| Formula | Symmetry | Case | Functional | Remark | Average volume per atom [A^3/atom] | experiment |
|---|---|---|---|---|---|---|
| GaZn$_3$O$_4$ | I$\bar{4}$2m, tetragonal | - | PBEsol | - | 12.1 | - |
| In$_2$AgNiPd | P3m1, trigonal | at 8 GPa | HSE06 | - | 17.1 | - |
| Cu$_2$SiS$_3$ | Cmc2$_1$, orthorhombic | +1% uniaxial strain along [100] | LDA | - | 16.7 | - |
| AgRbF$_5$ | C2/m, monoclinic | - | r2SCAN | doubtful: two programs disagree under PBEsol | 15.9 | - |
| GaInCdTe$_4$ | I$\bar{4}$, tetragonal | - | PBEsol | - | 32.6 | - |
| NbTa$_4$MoC$_6$ | P3m1, trigonal | - | PBEsol | - | 10.8 | - |
| TlKRb$_2$Br$_4$ | P2/m, monoclinic | - | LDA | - | 34.8 | - |
| AlGaSrTe$_4$ | P4/nbm, tetragonal | - | PBEsol+D3(BJ) | - | 29.9 | - |
| AlMoNb$_2$ | Ama2, orthorhombic | - | r2SCAN | - | 16.6 | - |
| ordered Mg$_{0.25}$Hg$_{0.75}$S | P3m1, trigonal | - | PET-OMat-S (machine-learned potential) | - | 26.0 | - |
| InLaTe$_2$ | R3m, rhombohedral | +2% uniaxial strain along [11-20] | vdW-DF | - | 41.8 | - |
| ZrAg$_2$Cs$_2$S$_3$Se | P1, triclinic | - | optB88-vdW | - | 30.5 | - |
| V$_2$MoTa$_3$C$_6$ | P4mm, tetragonal | - | PET-OMat-S (machine-learned potential) | - | 10.5 | - |
| IrNb$_3$ | Pm$\bar{3}$n, cubic | +0.5% biaxial strain in the (001) plane | vdW-DF3-opt1 | - | 17.0 | unstrained IrNb3 (Pm-3n): volume = 16.92 Å³/atom (diffraction) |
| ZrTe | P4/nmm, tetragonal | -1.2% biaxial strain in the (001) plane | rVV10 | - | 26.3 | unstrained ZrTe (P-6m2): volume = 23.68 Å³/atom (diffraction) |
| SnInCu$_2$Pd$_4$ | Cmmm, orthorhombic | - | SevenNet-0 (machine-learned potential) | - | 15.7 | - |
| ZrSrGe$_2$O$_7$ | C2, monoclinic | - | vdW-DF3-opt2 | - | 14.0 | - |
| BiSnCu | F$\bar{4}$3m, cubic | - | PET-OMAD-S (machine-learned potential) | - | 23.7 | - |
| Pb2SnS3 | Immm | +0.5% biaxial strain in the (010) plane | HSE12s | - | 26.1 | - |
| AlY$_2$ | I4/mcm, tetragonal | - | PBEsol | - | 27.2 | - |
| rock-salt SnSe | Fm-3m | -1.2% uniaxial strain along [110] | r2SCAN | - | 27.1 | unstrained SnSe (Fm-3m): volume = 27.27 Å³/atom (diffraction) |
| In$_2$RhIr | Pmmm, orthorhombic | - | r2SCAN | - | 16.6 | - |
| CuAl5 | C2/m | - | r2SCAN | - | 15.1 | - |
| GeTe$_3$ | P4/mmm, tetragonal | - | r2SCAN | - | 29.9 | - |
| MgSiN2 | P3m1 | - | LDA | - | 10.6 | - |
| wolframite-type WMgO$_4$ | - | - | PET-OMAD-S (machine-learned potential) | - | 11.0 | volume = 11.00 Å³/atom (diffraction) |
| Cu$_5$Ge | R32, rhombohedral | - | SOGGA | - | 11.8 | - |
| HfGe2 | Cmcm | - | r2SCAN | - | 17.8 | volume = 18.03 Å³/atom (diffraction) |
| TiNbC | Pmmn, orthorhombic | - | PBEsol | - | 13.2 | - |
| V$_3$Si | P4/mmm, tetragonal | - | r²SCAN+SOC | - | 13.0 | V3Si (Pm-3n): volume = 13.30 Å³/atom (diffraction) |
| BiMg$_2$N$_3$ | Cmc2$_1$, orthorhombic | - | r²SCAN+D3(BJ) | - | 14.2 | - |
| V$_2$Se | P4/nmm, tetragonal | - | r²SCAN+rVV10 | - | 15.7 | - |